[r2SCAN+D4] PoS2 [R-3m]: cell volume per atom = 26.8 Å³/atom
[DFT (r2SCAN)] Na3Al3(BO3)4 [F-43c, no. 219]: cell volume per atom = 14.4 Å³/atom
[DFT (r2SCAN)] Rb2TiWO6 [R3m, no. 160]: cell volume per atom = 13.1 Å³/atom
[DFT (r2SCAN)] SbS3F5 [C2]: cell volume per atom = 20.7 Å³/atom
[DFT (r2SCAN)] SrAg2As2 [I4/mmm, no. 139]: cell volume per atom = 22.2 Å³/atom
[r2SCAN+rVV10] InCl (indium(I) chloride) [P4/nmm, no. 129]: cell volume per atom = 29.2 Å³/atom; vs lab value: InCl (P213): volume = 29.56 Å³/atom (diffraction)
[DFT (r2SCAN)] FeRh3 [Pm-3m, no. 221]: cell volume per atom = 13.5 Å³/atom
[vdW-DF-cx] 2H-molybdenum disulphide: cell volume per atom = 17.6 Å³/atom; vs lab value: volume = 17.73 Å³/atom (diffraction)